Within r2SCAN meta-GGA, monoclinic Bi6ZnO8(SO4)2 (space group C2, no. 5) is found to have a rigidity modulus of 29.0 GPa, a Young modulus of 73.6 GPa, a Poisson's ratio of 0.27, a crystal density of 7.54 g cm⁻³, a modulus of hydrostatic compression of 51.7 GPa and a universal anisotropic index of 0.48.
Within r2SCAN+rVV10, K2CaCdP2 (space group Ibam) is found to have a rigidity modulus of 16.4 GPa, a Young modulus of 41.6 GPa, a Poisson's ratio of 0.27, a crystal density of 2.91 g cm⁻³, a modulus of hydrostatic compression of 30.3 GPa and a universal anisotropic index of 0.56.
In the lab, AuSn (P63/mmc) shows a Young's modulus of 87 GPa (nanoindentation). In the lab, AuSn (hexagonal, P63/mmc) shows a Poisson's ratio of 0.3 (resonance). In the lab, AuSn (δ, P63/mmc) shows a density of 11700 kg/m³. cubic AuSn (space group Fm-3m, no. 225) was studied in r2SCAN meta-GGA, where its rigidity modulus equals 11.7 GPa, its Young modulus equals 33.4 GPa, its Poisson's ratio equals 0.43, its crystal density equals 11.4 g cm⁻³, its modulus of hydrostatic compression equals 82.1 GPa and its universal anisotropic index equals 94.
Within r2SCAN meta-GGA, monoclinic ordered Mg0.5Zn0.5S (space group Cm, no. 8) is found to have a rigidity modulus of 26.1 GPa, a Young modulus of 69.4 GPa, a Poisson's ratio of 0.33, a crystal density of 3.02 g cm⁻³, a modulus of hydrostatic compression of 67.9 GPa and a universal anisotropic index of 0.13.
Within r2SCAN meta-GGA, orthorhombic Y6Mg5In (space group Cmmm, no. 65) is found to have a rigidity modulus of 29.5 GPa, a Young modulus of 73.2 GPa, a Poisson's ratio of 0.24, a crystal density of 3.89 g cm⁻³, a modulus of hydrostatic compression of 47.2 GPa and a universal anisotropic index of 2.4.
Within r2SCAN+rVV10, rhombohedral Bi2Sb2Te3 (space group R-3m, no. 166) is found to have a rigidity modulus of 20.7 GPa, a Young modulus of 51.9 GPa, a Poisson's ratio of 0.26, a crystal density of 7.42 g cm⁻³, a modulus of hydrostatic compression of 33.2 GPa and a universal anisotropic index of 2.5.
tetragonal NiCoMnF6 (space group P42nm, no. 102) was studied in r2SCAN+U, where its rigidity modulus equals 34.8 GPa, its Young modulus equals 94.7 GPa, its Poisson's ratio equals 0.36, its crystal density equals 4.42 g cm⁻³, its modulus of hydrostatic compression equals 110 GPa and its universal anisotropic index equals 3.0.
monoclinic Mg2Au2Ga3 (space group C2/m, no. 12) was studied in r2SCAN meta-GGA, where its rigidity modulus equals 25.0 GPa, its Young modulus equals 68.1 GPa, its Poisson's ratio equals 0.36, its crystal density equals 8.48 g cm⁻³, its modulus of hydrostatic compression equals 81.8 GPa and its universal anisotropic index equals 0.63.